Simulation summary

At the DFT (r2SCAN) level, Tb3OsB7 (Cmcm) shows a formation energy of -0.68 eV/atom.

According to r²SCAN+rVV10, Ba2 Si1 Te4 (P21/m) has a volume of 37.1 Å³/atom.

According to r²SCAN+rVV10, zirconium tin selenide (ZrSnSe4) (Imm2) has a lattice thermal conductivity along a at 300 K by the Boltzmann equation in r2SCAN of 5.20 W/(m K), a lattice thermal conductivity along b at 300 K by the Boltzmann equation in r2SCAN of 3.11 W/(m K), a lattice thermal conductivity along c at 300 K by the Boltzmann equation in r2SCAN of 0.86 W/(m K), a free path beyond which half of the heat is carried at 300 K by the Boltzmann equation in r2SCAN of 30.0 nm, a mean lattice thermal conductivity with one isotope of each element at 300 K by the Boltzmann equation in r2SCAN of 3.09 W/(m K) and a share of the heat-carrying phonons' scattering that is by four-phonon collisions at 300 K by the Boltzmann equation in r2SCAN of 11.0 %.

According to phonons alone in r²SCAN, at 300 K, the Sr-Ta-Os compound SrTa2Os2 (I4/mmm) has a mean free path of electrons at 300 K in r2SCAN of 5.0 nm.

According to DFT (r2SCAN), the (10-14) surface plane of yttrium titanium nitride (YTiN2) (R-3m) has a surface energy of 1.13 J/m2.

In the lab, GaAs (F-43m) shows a volume of 22.59 Å³/atom (diffraction). According to DFT (r2SCAN), zincblende gallium monoarsenide has a volume of 22.8 Å³/atom.

At the DFT (r2SCAN) level, the (011) surface plane of Fe1 La1 O6 Ru1 Sr1 (Pc) (remark: may be polar) shows a surface energy of 1.30 J/m2.

According to DFT (r2SCAN), the Mg-Ni-Al compound Mg3Ni4Al2 (P-3m1) has a formation energy of -0.30 eV/atom.

At the hybrid DFT (HSE06) level, CaSiTeO6 (P312) shows a theoretical band gap of 5.64 eV.

At the r²SCAN+rVV10 level, the (102) surface plane of chalcopyrite BeSiAs2 (I-42d) shows a surface energy of 1.20 J/m2.

According to DFT (r2SCAN), Ba2Ir5B4 (Fmmm) has a volume of 15.2 Å³/atom.

At the DFT (r2SCAN) level, copper manganese telluride (Cu4MnTe4) (C2/m) (remark: the magnetic order is undecided) shows a largest atomic moment of 4.32 μB, a magnetisation of 0.24 T, a size of the spin polarisation at Fermi level of 22 % and a lead of parallel spins over the best other order of 6 meV per magnetic atom.

At the r²SCAN, harmonic level, zinc indium gallium telluride (ZnInGaTe4) (I-4) shows a root-mean-square displacement of In along one axis at 298 K by r2SCAN of 0.1207 Å.

According to DD-RSH-CAM with spin-orbit coupling, CuHg2AlS4 (I-4) has a theoretical excess of the least direct gap over the band gap by DD-RSH-CAM of 0.00 eV.

At the DFT (r2SCAN) level, the (101) surface plane of Mn-Au compound MnAu (P4/mmm) shows a work function of 4.31 eV.

At the DFT (r2SCAN) level, Ge1 O6 Si2 (C2/c) shows a lattice thermal conductivity along a at 300 K by the Boltzmann equation in r2SCAN of 4.93 W/(m K), a lattice thermal conductivity along b at 300 K by the Boltzmann equation in r2SCAN of 2.78 W/(m K), a lattice thermal conductivity along c at 300 K by the Boltzmann equation in r2SCAN of 4.41 W/(m K), a free path beyond which half of the heat is carried at 300 K by the Boltzmann equation in r2SCAN of 6.5 nm, a mean lattice thermal conductivity with one isotope of each element at 300 K by the Boltzmann equation in r2SCAN of 4.04 W/(m K) and a share of the heat-carrying phonons' scattering that is by four-phonon collisions at 300 K by the Boltzmann equation in r2SCAN of 30.1 %.